How well do first-principles methods describe NaNd2IrO6 (P21/c)?

Volume
- calculated, DFT-r2SCAN: 12.94 Å³/atom
- experiment: 12.90 Å³/atom (diffraction)